Computed values

Q: What does PBE give for TaTiCo6Al4 [Pmm2] (ε_biax = -1.5% in the (001) plane)?
A: The a is 2.904 Å, the unit-cell parameter b is 5.733 Å, the lattice parameter c is 8.870 Å, the ρ_calc is 7.763 g/cc, the nearest-neighbor distance averaged over all atoms is 2.508 Å and the distance from tantalum to the closest atom in its first coordination shell is 2.531 Å.

Q: What does PBE give for V5BGe3 [P6_3/mcm]?
A: The a is 7.351 Å and the lattice parameter c is 4.942 Å.

Q: What does PBEsol give for Ba2CuTeO6 [I4/mmm]?
A: The a is 5.658 Å, the ρ_calc is 7.004 g/cc and the nearest-neighbor distance averaged over all atoms is 2.133 Å.

Task: estimate the PBE result for Zr3Hf2S10 [I4/mmm] (at 1.5 GPa).
Answer: a 4.394 Å, lattice parameter c 31.09 Å, ρ_calc 5.263 g/cc, nearest-neighbor distance averaged over all atoms 2.686 Å and ⟨d⟩ from the S site to its 4 NNs 2.691 Å

Q: What does PBE give for GeSi5C5Sn [R3]?
A: The a is 5.728 Å, the lattice parameter c is 16.31 Å, the ρ_calc is 4.210 g/cc, the nearest-neighbor distance averaged over all atoms is 1.959 Å, the distance from tin to the closest atom in its first coordination shell is 2.219 Å and the distance from Sn to its farthest first-shell neighbor is 2.258 Å.

Q: What does PBEsol give for hcp Zn (at 8 GPa)?
A: The a is 2.564 Å, the lattice parameter c is 4.623 Å, the ρ_calc is 8.251 g/cc, the nearest-neighbor distance averaged over all atoms is 2.564 Å, the distance from zinc to the closest atom in its first coordination shell is 2.564 Å and the distance from Zn to its farthest first-shell neighbor is 2.745 Å.
Experimentally, Zn (hcp, P63/mmc) at ambient pressure has a = 2.664, c = 4.945 Å (298 K). Experimentally, Zn (hexagonal, P63/mmc) at ambient pressure has a density of 7.133 g/cm³ (293 K).

Task: estimate the PBEsol result for NbVO5 [Cm].
Answer: a 12.30 Å, unit-cell parameter b 3.701 Å, lattice parameter c 3.980 Å, ρ_calc 4.104 g/cc, nearest-neighbor distance averaged over all atoms 1.769 Å and lattice angle β of the conventional cell 90.82 degrees

Task: estimate the LDA result for Mn5Si3-type Ti5Si3.
Answer: a 7.351 Å, lattice parameter c 5.024 Å, ρ_calc 4.571 g/cc and nearest-neighbor distance averaged over all atoms 2.524 Å
Experiment gives Ti5Si3 (P63/mcm) a = 7.49, c = 5.17 Å (D8_8) and a density of 4.31 g/cm³ (hexagonal, printed as specific gravity).

Task: estimate the PBEsol result for Ba2LaCu3O7 [Pmmm] (-0.8% biaxial strain in the (001) plane).
Answer: a 3.826 Å, unit-cell parameter b 3.876 Å, lattice parameter c 11.71 Å, ρ_calc 6.851 g/cc, nearest-neighbor distance averaged over all atoms 2.085 Å and distance from oxygen to the closest atom in its first coordination shell 1.855 Å
In the lab, Ba2LaCu3O7 (La-123 structure, Pmmm) shows a = 3.923, c = 11.782 Å (X-ray diffraction, on the paper's own axes).

Q: What does LDA give for CdZn5O6 [Cm] (ε_biax = +2.4% in the (100) plane)?
A: The a is 16.62 Å, the unit-cell parameter b is 3.302 Å, the lattice parameter c is 5.761 Å, the ρ_calc is 5.993 g/cc, the nearest-neighbor distance averaged over all atoms is 1.971 Å and the distance from oxygen to the closest atom in its first coordination shell is 1.925 Å.

Q: What does r2SCAN give for TaNb3As2P2 [Pmm2] (+1.2% axial strain in the [001] direction)?
A: The a is 3.369 Å, the unit-cell parameter b is 3.396 Å, the lattice parameter c is 11.74 Å, the ρ_calc is 8.299 g/cc, the nearest-neighbor distance averaged over all atoms is 2.562 Å and the distance from tantalum to the closest atom in its first coordination shell is 2.531 Å.

Q: What does r2SCAN give for Hf3C2N [C2/m] (+2.25% biaxial strain in the (010) plane)?
A: The a is 14.47 Å, the unit-cell parameter b is 3.217 Å, the lattice parameter c is 6.653 Å, the ρ_calc is 12.63 g/cc, the nearest-neighbor distance averaged over all atoms is 2.302 Å and the distance from hafnium to the closest atom in its first coordination shell is 2.285 Å.

Q: What does PBEsol give for Ti5Nb [Pmm2]?
A: The a is 2.777 Å, the unit-cell parameter b is 4.560 Å, the lattice parameter c is 7.905 Å, the ρ_calc is 5.512 g/cc, the nearest-neighbor distance averaged over all atoms is 2.678 Å and the distance from titanium to the closest atom in its first coordination shell is 2.616 Å.

Q: What does PBEsol give for C14 ScFe2 [P63/mmc] (no spin)?
A: The a is 4.736 Å, the lattice parameter c is 7.951 Å, the ρ_calc is 6.738 g/cc and the nearest-neighbor distance averaged over all atoms is 2.487 Å.
Measurements on ScFe2 (P63/mmc) find a = 4.954, c = 8.104 Å (powder, energy-dispersive XRD at zero pressure).

Task: estimate the PBEsol result for MgCdSn2O6 [Pmn2_1] (ε_biax = -0.75% in the (001) plane).
Answer: a 7.771 Å, unit-cell parameter b 5.484 Å, lattice parameter c 5.409 Å, ρ_calc 6.774 g/cc, nearest-neighbor distance averaged over all atoms 2.078 Å and distance from oxygen to the closest atom in its first coordination shell 2.047 Å

Task: estimate the PBE result for CuZnO2 [P-4m2].
Answer: a 3.196 Å, lattice parameter c 4.717 Å, ρ_calc 5.545 g/cc and nearest-neighbor distance averaged over all atoms 1.985 Å